DFT results

With DFT-HSE06, we obtain for CsNbBAsO6 (space group Pna21) a calculated band gap of 4.28 eV. With DFT-HSE06, we obtain for monoclinic ordered LaCuSe1.5S0.5 (space group P21) a calculated band gap of 1.72 eV. With DFT-r2SCAN, we obtain for rhombohedral MgBiO3 (space group R3) a calculated band gap of 1.25 eV. With DFT-HSE06, we obtain for orthorhombic ScLaSe3 (space group Pnma) a calculated band gap of 2.25 eV. Calculations on monoclinic BaTeS3 (space group P21/m) with DFT-HSE06 yield a calculated band gap of 2.43 eV. With DFT-HSE06, we obtain for monoclinic CuAl2O4H (space group P21/m) a calculated band gap of 4.06 eV. Calculations on orthorhombic Bi2SF4 (space group Cmcm) with DFT-HSE06 yield a calculated band gap of 2.97 eV. Calculations on CsLiSn2 (space group P1) with r²SCAN+rVV10 yield a calculated band gap of 0.41 eV. Calculations on monoclinic MnLi15O7N (space group Pm) with DFT-HSE06 yield a calculated band gap of 4.44 eV. Calculations on monoclinic NiMg3Si4P8 (space group C2) with DFT-HSE06 yield a calculated band gap of 1.26 eV. With r²SCAN+rVV10, we obtain for monoclinic GeNb2Te4 (space group C2/m) a calculated band gap of 0.00 eV. Calculations on rhombohedral Al12Ba7NaKO24Te (space group R3m) with DD-r²SCANH with spin-orbit coupling yield a calculated band gap of 1.78 eV. With DFT-r2SCAN, we obtain for monoclinic CoLa2LiO6 (space group P21/c) a calculated band gap of 0.30 eV. Calculations on orthorhombic In5Pt3MgTe (space group Fmm2) with DFT-PBEsol yield a calculated band gap of 0.00 eV. With HSE06+D3, we obtain for Cs3Li2CuTe3 (space group Cmme) a calculated band gap of 2.22 eV. Calculations on Zr4O4Se3S (space group R3) with DFT-HSE06 yield a calculated band gap of 3.06 eV. With DFT-r2SCAN, we obtain for tetragonal Hf8Gd8O27 (space group P-4m2) a calculated band gap of 1.03 eV. Calculations on tetragonal FeNiMg6O8 (space group P4/mmm) with r²SCAN+U yield a calculated band gap of 2.60 eV. With DFT-HSE06, we obtain for triclinic TcWNb10Bi4O36 (space group P-1) a calculated band gap of 2.60 eV. With DFT-HSE06, we obtain for triclinic NbLu3O7 (space group P1) a calculated band gap of 4.50 eV. As measured, NbLu3O7 (alloy, Fm-3m) has a band gap of 3.8 eV (absorption edge in optical transmission). Calculations on tetragonal ordered Mg0.25Hg0.5Cd0.25Te (space group I-42m) with DD-r²SCANH with spin-orbit coupling yield a calculated band gap of 0.99 eV. With DFT-r2SCAN, we obtain for monoclinic Pd5B2 (space group C2/c) a calculated band gap of 0.00 eV. In the lab, it shows a band gap of 0 eV (metallic, no gap). With DFT-HSE06, we obtain for tetragonal ordered Ba0.5Sr0.5Be2N2 (space group P4/nbm) a calculated band gap of 2.64 eV. Calculations on tetragonal MoPb14KS16 (space group I4/mmm) with DFT-HSE06 yield a calculated band gap of 0.37 eV.